* rock-salt HgTe (Fm-3m), started as P3121: GGA-PBEsol (remark: doubtful: the cell's symmetry or starting geometry may have kept it from a lower structure) atomic volume 27.1 Å3/atom [measured: HgTe (F-43m): volume = 33.70 Å³/atom (diffraction)]
* BaHfFe₂Si₂ (P4mm, No. 99), -1.6% biaxial strain in the (100) plane: SevenNet-0 (machine-learned potential) atomic volume 19.7 Å3/atom